Computed values

Compound  Space group  System  Functional  Remark  Result  measured
Sr2AlGa3S4Se4  Pm  -  DFT-r2SCAN  -  orientationally averaged electronic relative permittivity ε_r,∞ 5.036; direction-averaged n(0) 2.244  -
NaRbAu2  P4/mmm  -  r²SCAN+D3(BJ)  -  mean density of states in a window of roughly ±0.2 eV centred on E_F 0.096 states/eV per atom  -
rhombohedral AlCuTe2  R3m  -  rev-vdW-DF2  without LO-TO splitting  highest optical phonon frequency at Γ 347 cm^-1  -
monoclinic Sn2SiC  Cm  -  DFT-r2SCAN  -  volume 22 A^3/atom  -
monoclinic Nb3TaAs2P2  Cm  -3.6% (001) biaxial strain  N12  -  calculated band-gap energy 0.0 eV  -
orthorhombic Al  Cmcm  -  DFT-HSE06  -  volume 17 A^3/atom  Al (Fm-3m): volume 16.41 Å³/atom (diffraction)
cubic Mg2Si  -  -2% (111) biaxial strain  DFT-r2SCAN  -  lowest optical phonon frequency at Γ (imaginary shown as negative) 273.0 cm^-1  -
monoclinic Al3Ti6C2N  Cm  -2.4% (010) biaxial strain  DFT-r2SCAN  -  d_max from C to its first coordination shell 2.102 Å; ε_⊥ (normal to the (010) plane) 1.192 %  -